triclinic MgZnCdO<sub>3</sub> (space group P1) by DD-r2SCANH -> calculated smallest direct gap 3.085 eV
wurtzite AlN (space group P63mc), +0.75% shear strain between [0001] and [1-100] by HSE -> calculated smallest direct gap 5.643 eV, energy relative to the unstrained cell 0.218 meV/atom, shear stress 0.924 GPa [expt.: unstrained AlN (wurtzite, P63mc): band gap = 6.2 eV (298 K)]
tetragonal Zn<sub>3</sub>MoN<sub>4</sub> (space group I-42m) by HISS -> calculated smallest direct gap 3.643 eV, shear modulus (Hill average) 74.24 GPa, Young's modulus (Hill average) 194.4 GPa, elastic constant C11 236.1 GPa, elastic constant C12 134.8 GPa, elastic constant C13 139.0 GPa
tetragonal InAsO<sub>4</sub> (indium arsenate) (space group I4<sub>1</sub>/amd) by DD-RSH-CAM -> calculated smallest direct gap 5.218 eV
tetragonal ZnGa<sub>2</sub>SiN<sub>4</sub> (space group I-42m) by r2SCAN+D3(BJ) -> calculated smallest direct gap 3.071 eV
triclinic AlTeSe (space group P1) by GGA-PBEsol (remark: doubtful: the gap is so narrow that the bands may be crossed or inverted) -> calculated smallest direct gap 0.929 eV
orthorhombic Rb<sub>2</sub>Na<sub>2</sub>TiTe<sub>4</sub> (space group C222) by r2SCANh -> calculated smallest direct gap 2.219 eV
rhombohedral ordered CdS<sub>0.25</sub>Se<sub>0.75</sub> (space group R3m), +1% (0001) biaxial strain by HSE -> calculated smallest direct gap 1.526 eV, energy relative to the unstrained cell 1.576 meV/atom, mean in-plane stress, positive in tension 0.893 GPa
rhombohedral SrCP<sub>2</sub> (space group R-3m) by HSE06@PBE -> calculated smallest direct gap 1.619 eV
orthorhombic CaLaAgSeTe<sub>2</sub> (space group Cmcm), with the lattice vectors of SrLaAgSeTe<sub>2</sub> by HSE -> calculated smallest direct gap 1.811 eV
cubic Mg<sub>3</sub>NSb (space group Pm-3m) by r²SCAN -> calculated smallest direct gap 1.356 eV [expt.: Mg3NSb (Pm-3m): smallest direct gap = 1.3 eV (film, 295 K, optical absorption onset)]
cubic Sr<sub>4</sub>Zr<sub>3</sub>PbO<sub>12</sub> (space group Im-3m) by HSE -> calculated smallest direct gap 4.418 eV
rhombohedral MgHfN<sub>2</sub> (space group R-3m), at 7.5 GPa by TASK -> calculated smallest direct gap 3.275 eV
tetragonal YSc<sub>2</sub>InN<sub>4</sub> (space group I4/mmm), uniaxial strain ∥ [110]: +2%, transverse dimensions constant by evGW0@r2SCAN -> calculated smallest direct gap 1.723 eV
BaSrCa2O2Te2 (space group P3m1), +3.6% biaxial strain in the (0001) plane, other dimensions held by B3PW91 -> calculated smallest direct gap 3.265 eV
BaMg2O3 (space group Immm) by GW (G0W0 from PBEsol) -> calculated smallest direct gap 5.224 eV
trigonal Ba<sub>5</sub>V<sub>4</sub>O<sub>15</sub> (space group P-3m1) by r2SCAN+D3(BJ) -> calculated smallest direct gap 1.703 eV
monoclinic Sb<sub>4</sub>O<sub>2</sub>S<sub>2</sub>TeSe (space group Cm), +2% [010] uniaxial strain by GW (G0W0 from r2SCAN) -> calculated smallest direct gap 1.413 eV
trigonal Cs3Bi2Cl9 (space group P-3m1) by HSE -> calculated smallest direct gap 4.038 eV [expt.: Cs3Bi2Cl9 (Pnma): smallest direct gap = 4.42 eV (295 K, continuum onset)]
TlGeP (space group P3m1), on the lattice of AlGeP by HSE -> calculated smallest direct gap 0.800 eV
Mg2ZnCdSe4 (space group Cm), +3% biaxial strain in the (010) plane, other dimensions held by GGA-PBEsol -> calculated smallest direct gap 1.236 eV
orthorhombic ordered LuSBr<sub>0.5</sub>I<sub>0.5</sub> (space group Pmm2) by SG4 -> calculated smallest direct gap 2.511 eV
tetragonal NaBaAgSnS<sub>4</sub> (space group I-4), at 2 GPa by mTASK -> calculated smallest direct gap 2.764 eV
monoclinic ordered CdSiP<sub>0.5</sub>Sb<sub>1.5</sub> (space group C2) by HSE -> calculated smallest direct gap 1.077 eV